Computed values

crystal; space group; lab value; method; remark; formation energy per atom [eV per atom]
NaGe2; P-3m1; -; WC; -; -0.05
BaSr2Hf3O9; P4/mmm; -; PBEsol; -; -3.49
W3ReSe6Te2; Pmm2; -; r2SCAN; doubtful: it includes the strain energy of another functional's geometry; -0.34
ordered YGa0.5Al0.5O3; Cm; -; PBE; doubtful: it includes the strain energy of another functional's geometry; -2.86
LiBiO2; P4mm; -; rev-vdW-DF2; -; -1.58
SrPbO3; Pm-3m; SrPbO3 (Pnma): formation enthalpy = -949.4 kJ/mol (powder, 298.15 K, isoperibol solution calorimetry in 6M HCl); PBEsol; -; -1.68
SnSc2Te4; I-4m2; -; PET-OMAD-S (machine-learned potential); -; -0.85
Ge3N4; I-43d; Ge3N4 (phase not stated): formation enthalpy = -61.9 kJ/mol (298 K); MS2; doubtful: it includes the strain energy of another functional's geometry; -0.03
VW2Ge3Si3; I4mm; -; optB88-vdW; -; -0.04
Ta7WC6Si2; Cm; -; LAK; doubtful: it includes the strain energy of another functional's geometry; -0.29
Ti2TaMoSi4; Pmm2; -; MS2; -; -0.30
RuRhPtNi; Pmmm; -; SevenNet-0 (machine-learned potential); -; 0.04